First-principles data

MnO6Sm2Ti (space group P2_1/c) was studied in DFT-r2SCAN (remark: 4f moments left out), where its maximum local moment m_max equals 4.09 μB, its magnetisation μ0M equals 0.00 T and its energy advantage of parallel spin alignment over the best alternative arrangement equals -4 meV per magnetic atom.
As measured, NaO6ScSi2 (C2/c) has a volume of 11.38 Å³/atom (diffraction). NaO6ScSi2 (space group C2/c) was studied in the RPA on the volume (on PBEsol's orbitals), where its RPA atomic volume equals 11.41 Å^3/atom.
Within DFT-r2SCAN, the (110) NbRhSn surface (space group F-43m) is found to have a surface energy of 2.09 J/m².
Within r2SCAN+rVV10, CaCdTe2 (space group I-42d) is found to have a net magnetization of 0.00 μB/atom.
AuInTi6 (space group Pm-3) was studied in PBEsol with the coupling to phonons, where its Sommerfeld constant γ equals 37.30 mJ/(mol K²).
Within DFT-r2SCAN, the (010) LiO4RbZn3 surface (space group Cm) is found to have a surface energy of 0.94 J/m².
Within PBEsol+DMFT at 600 K with a fixed double counting, Pr2Mn3CoGe4 (space group P-4m2) (double counting: fixed, bands: pbesol, kelvin: 600) (remark: 4f levels left out) is found to have a magnetic-ion contribution to the states at the poorer edge of the DMFT gap (0 if there is no gap or a wide band sets it) of 0.00 %.
the (130) As2BaMgSr surface (space group Cmc2_1) was studied in r2SCAN+rVV10, where its ionization energy equals 3.18 eV.
the (101) As4S3 surface (space group Pnma) was studied in r2SCAN+rVV10, where its surface energy equals 0.15 J/m².
Within DFT-r2SCAN, AuMn (space group P4/mmm) is found to have a bulk elastic modulus of 122 GPa.
RbTe4 (space group Pbcm) was studied in diffusion Monte Carlo on cohesion (with LDA's fixed nodes, against r2SCAN+rVV10), where its DMC correction to E_coh equals -0.17 eV/atom.
Within vdW-DF3-opt2, SSeW (space group P-3m1) is found to have a net magnetization of 0.00 μB/atom.